Calculations on cubic SrBi3 (Pm-3m) with DFT-PBEsol (remark: without LO-TO splitting) yield a maximum zone-center phonon frequency (no LO-TO splitting) of 121 cm^-1.
Calculations on rocksalt PbTe (Fm-3m) with DFT-PBEsol (remark: without LO-TO splitting) yield a maximum zone-center phonon frequency (no LO-TO splitting) of 46 cm^-1. Measurements on it find a highest zone-centre phonon of 18 cm⁻¹ (rock salt, 5 K, optical spectroscopy).
With PET-OMAD-S (machine-learned potential), we obtain for chalcopyrite CuGaTe2 (I-42d) (remark: without LO-TO splitting) a maximum zone-center phonon frequency (no LO-TO splitting) of 202 cm^-1.
With DFT-PBEsol, we obtain for LiGa (Fd-3m) (-3% biaxial strain in the (001) plane, other dimensions held) (remark: without LO-TO splitting) a maximum zone-center phonon frequency (no LO-TO splitting) of 397 cm^-1.